How well do first-principles methods describe Ba7Ir12B12 (R-3m)?

### Volume
| source | value | notes |
|---|---|---|
| r2SCAN meta-GGA | 18.36 Å³/atom | calculated |
| experiment | 18.03 Å³/atom | diffraction |